Measurements on BN (F-43m) find an electronic permittivity of 4.5.
Q: What does r²SCAN give for BN (F-43m)?
A: The electronic permittivity by r2SCAN is 4.45.